LiO<sub>2</sub>Cl (space group Cmcm)
functional: HSE06+D3
lattice parameter a: 5.137 Å
lattice parameter c: 6.056 Å
mass density: 2.219 g/cc
average distance from each atom to its closest neighbor: 1.657 Å
shortest bond length from O to its first coordination sphere: 1.544 Å
distance from O to its farthest first-shell neighbor: 1.544 Å

ordered Sn<sub>0.5</sub>Ge<sub>0.25</sub>Si<sub>0.25</sub> (space group C2), +2.4% uniaxial strain along [100]
functional: r2SCAN
lattice parameter a: 8.796 Å
unit cell dimension b: 8.586 Å
lattice parameter c: 7.346 Å
mass density: 5.008 g/cc
average distance from each atom to its closest neighbor: 2.518 Å
shortest bond length from Si to its first coordination sphere: 2.392 Å

YCuOSe (space group P4/nmm)
functional: r2SCAN
lattice parameter a: 3.871 Å
lattice parameter c: 8.740 Å
mass density: 6.274 g/cc
average distance from each atom to its closest neighbor: 2.368 Å
shortest bond length from O to its first coordination sphere: 2.234 Å
distance from O to its farthest first-shell neighbor: 2.234 Å
measured: a = 3.879, c = 8.731 Å (tetragonal layered LaCuOS-type, powder XRD)

LaCu<sub>2</sub>InO<sub>4</sub> (space group P-3m1), -3% biaxial strain in the (0001) plane
functional: HSE06
lattice parameter a: 3.489 Å
lattice parameter c: 11.68 Å
mass density: 5.998 g/cc
average distance from each atom to its closest neighbor: 1.940 Å
shortest bond length from Cu to its first coordination sphere: 1.817 Å
distance from Cu to its farthest first-shell neighbor: 1.831 Å

ordered AlP<sub>0.5</sub>As<sub>0.5</sub> (space group P-4m2), -2.4% uniaxial strain along [001]
functional: r2SCAN
lattice parameter a: 3.972 Å
lattice parameter c: 5.439 Å
mass density: 3.093 g/cc
average distance from each atom to its closest neighbor: 2.394 Å
shortest bond length from As to its first coordination sphere: 2.434 Å
distance from As to its farthest first-shell neighbor: 2.434 Å

trigonal CsF₆NaSe (space group P312, #149)
functional: r2SCAN
lattice parameter a: 5.764 Å
lattice parameter c: 6.328 Å
mass density: 3.182 g/cc
average distance from each atom to its closest neighbor: 2.105 Å
shortest bond length from Cs to its first coordination sphere: 3.005 Å
distance from Cs to its farthest first-shell neighbor: 3.005 Å

ordered K<sub>0.5</sub>Na<sub>0.5</sub>CuSe (space group P-3m1), -3% biaxial strain in the (0001) plane
functional: HSE06
lattice parameter a: 4.044 Å
lattice parameter c: 9.102 Å
mass density: 4.471 g/cc
average distance from each atom to its closest neighbor: 2.638 Å
shortest bond length from Na to its first coordination sphere: 3.098 Å
distance from Na to its farthest first-shell neighbor: 3.137 Å

Nb<sub>8</sub>Al (space group Fmmm)
functional: r2SCAN
lattice parameter a: 4.620 Å
unit cell dimension b: 9.832 Å
lattice parameter c: 14.11 Å
mass density: 7.980 g/cc
average distance from each atom to its closest neighbor: 2.814 Å

IrNiCu (space group I4mm), at 10 GPa
functional: r2SCAN
lattice parameter a: 2.602 Å
lattice parameter c: 10.40 Å
mass density: 14.83 g/cc
average distance from each atom to its closest neighbor: 2.481 Å
shortest bond length from Cu to its first coordination sphere: 2.467 Å
distance from Cu to its farthest first-shell neighbor: 2.610 Å

ordered Mg<sub>0.2</sub>Hg<sub>0.8</sub>Se<sub>0.2</sub>Te<sub>0.8</sub> (space group Imm2), at 4 GPa
functional: r2SCAN
lattice parameter a: 4.497 Å
unit cell dimension b: 4.487 Å
lattice parameter c: 30.81 Å
mass density: 7.566 g/cc
average distance from each atom to its closest neighbor: 2.700 Å
shortest bond length from Hg to its first coordination sphere: 2.660 Å

LiZrPdAl (space group F-43m)
functional: r2SCAN
lattice parameter a: 6.337 Å
mass density: 6.043 g/cc
average distance from each atom to its closest neighbor: 2.744 Å

α-silver gallate (space group R-3m), at 10 GPa
functional: r2SCAN
lattice parameter a: 2.925 Å
lattice parameter c: 18.42 Å
mass density: 7.651 g/cc
average distance from each atom to its closest neighbor: 1.990 Å
shortest bond length from Ga to its first coordination sphere: 1.966 Å
distance from Ga to its farthest first-shell neighbor: 1.966 Å
measured: AgGaO2 (3-layer polytype, R-3m) at ambient pressure: a = 2.989, c = 18.534 Å (powder)

Co2NiAl (space group P4/mmm)
functional: r2SCAN
lattice parameter a: 3.428 Å
lattice parameter c: 3.830 Å
mass density: 7.507 g/cc
average distance from each atom to its closest neighbor: 2.424 Å
shortest bond length from Ni to its first coordination sphere: 2.424 Å
distance from Ni to its farthest first-shell neighbor: 2.570 Å

Sc2Al3Ge (space group R-3m)
functional: r2SCAN
lattice parameter a: 5.310 Å
lattice parameter c: 12.98 Å
mass density: 3.826 g/cc
average distance from each atom to its closest neighbor: 2.799 Å

Ga<sub>2</sub>AlP<sub>2</sub>Sb (space group Imm2)
functional: PBEsol
lattice parameter a: 4.003 Å
unit cell dimension b: 12.02 Å
lattice parameter c: 5.673 Å
mass density: 4.260 g/cc
average distance from each atom to its closest neighbor: 2.403 Å

diindium sulfide (space group Cmcm), -3% biaxial strain in the (001) plane
functional: r2SCAN
lattice parameter a: 3.837 Å
unit cell dimension b: 12.23 Å
lattice parameter c: 5.995 Å
mass density: 6.178 g/cc
average distance from each atom to its closest neighbor: 2.693 Å
shortest bond length from S to its first coordination sphere: 2.661 Å
measured: unstrained In2S (phase not stated): density 5.9 g/cm³

B2NP (space group P-4m2), +1.5% biaxial strain in the (110) plane
functional: r2SCAN
lattice parameter a: 2.917 Å
lattice parameter c: 8.286 Å
mass density: 3.139 g/cc
average distance from each atom to its closest neighbor: 1.765 Å
shortest bond length from B to its first coordination sphere: 1.689 Å
distance from B to its farthest first-shell neighbor: 1.901 Å

Mg<sub>3</sub>Ir<sub>2</sub>PtIn<sub>3</sub> (space group P-62m)
functional: r2SCAN
lattice parameter a: 7.600 Å
lattice parameter c: 3.182 Å
mass density: 10.40 g/cc
average distance from each atom to its closest neighbor: 2.742 Å

Cu3Au-type TiPt<sub>3</sub>
functional: r2SCAN
lattice parameter a: 3.921 Å
mass density: 17.44 g/cc
average distance from each atom to its closest neighbor: 2.772 Å
measured: a = 3.916 Å (experimental value quoted from earlier literature)

hexagonal-diamond germanium (space group P6<sub>3</sub>/mmc)
functional: r2SCAN
lattice parameter a: 3.995 Å
lattice parameter c: 6.601 Å
mass density: 5.286 g/cc
average distance from each atom to its closest neighbor: 2.452 Å
shortest bond length from Ge to its first coordination sphere: 2.452 Å
distance from Ge to its farthest first-shell neighbor: 2.469 Å
measured: Ge (P63/mmc): a = 3.986, c = 6.577 Å (nanostructure, synchrotron X-ray diffraction); Ge (α, Fd-3m): density 5.32 g/cm³

ordered Sn<sub>0.5</sub>Ge<sub>1.5</sub>C (space group P3m1), at 7.5 GPa
functional: r2SCAN
lattice parameter a: 3.525 Å
lattice parameter c: 8.881 Å
mass density: 6.265 g/cc
average distance from each atom to its closest neighbor: 2.014 Å
shortest bond length from Ge to its first coordination sphere: 1.942 Å
distance from Ge to its farthest first-shell neighbor: 2.117 Å

Sb<sub>2</sub>SeTe<sub>2</sub> (space group C2/m)
functional: r²SCAN+D3(BJ)
lattice parameter a: 7.270 Å
unit cell dimension b: 4.194 Å
lattice parameter c: 10.43 Å
mass density: 6.202 g/cc
average distance from each atom to its closest neighbor: 2.981 Å
average distance from Sb to its 6 nearest neighbors: 2.991 Å

In2TaNbO8 (space group P2), -1.5% biaxial strain in the (010) plane
functional: r2SCAN
lattice parameter a: 4.777 Å
unit cell dimension b: 5.892 Å
lattice parameter c: 5.085 Å
mass density: 7.328 g/cc
average distance from each atom to its closest neighbor: 1.951 Å
shortest bond length from Ta to its first coordination sphere: 1.891 Å

β-SrCN2 (space group R-3m), at 8 GPa
functional: PBEsol
lattice parameter a: 3.755 Å
lattice parameter c: 14.96 Å
mass density: 3.481 g/cc
average distance from each atom to its closest neighbor: 1.549 Å
shortest bond length from N to its first coordination sphere: 1.229 Å
distance from N to its farthest first-shell neighbor: 1.229 Å
measured: SrCN2 (R-3m) at ambient pressure: a = 3.973, c = 15.028 Å (293 K, diffraction)